r2SCAN meta-GGA gives Al8Fe4Mg (I4/mmm, no. 139) a highest magnetic moment on any atom of 1.15 μ_B, a saturation magnetic polarisation Js of 0.00 T, an abs(P(EF)) of 0.0 % and a min(E_non-FM) − EFM of -24 meV per magnetic atom.

r2SCAN meta-GGA gives K2Se3 (Cmc21, no. 36) an average volume per atom of 31.0 Å³ per atom. Measurements on it find a volume of 30.89 Å³/atom (diffraction).